First-principles data

Se2SnZn (P3m1, No. 156), under 6 GPa by LC-ωPBE => computed E_g (direct) 4.646 eV
γ-silicon nitride by r2SCAN0 => computed E_g (direct) 5.973 eV; vs measured: band gap = 4.8 eV (c (cubic))
C10H5Cl2NO2 (P-1, No. 2), under 2 GPa by evGW0@r2SCAN => computed E_g (direct) 5.073 eV
ClGeH2I (Pna2_1, No. 33) by rVV10 => computed E_g (direct) 2.868 eV
In4Al3Sb7 (R3m), +3% biaxial strain in the (0001) plane by HSE06 => computed E_g (direct) 0.555 eV, strain energy E_s 18.46 meV per atom, average in-plane stress (σ_xx + σ_yy)/2 (tensile > 0) 2.897 GPa
Au2CsP (I4_1/amd, No. 141) by PBEsol => computed E_g (direct) 1.449 eV
NbO5V (P4/nmm, No. 129), +1% [001] uniaxial strain by HSE06 => computed E_g (direct) 3.059 eV
HKO2Si (Cmcm, No. 63) by DSH => computed E_g (direct) 9.592 eV
GaAlSe3 (Cmc21), +2% uniaxial strain along [001] by DD-RSH-CAM => computed E_g (direct) 1.985 eV
CCl3F3Si (C2/m, No. 12), +2.4% [100] uniaxial strain by r2SCAN0 => computed E_g (direct) 9.085 eV
orthorhombic germanium monoselenide by HSE06 => computed E_g (direct) 1.405 eV; vs measured: smallest direct gap = 1.21 eV (orthorhombic layered, 300 K, photoreflectance)
Ge3MgS2Se2 (R-3m, No. 166) by B1WC => computed E_g (direct) 0.919 eV